We ran GGA-PBEsol on rock-salt sodium chloride (remark: without LO-TO splitting) and found that its highest optical phonon frequency at Γ is 169 1/cm. Experimentally, NaCl (Fm-3m) has a highest zone-centre phonon of 164 cm⁻¹ (film, far-infrared transmission).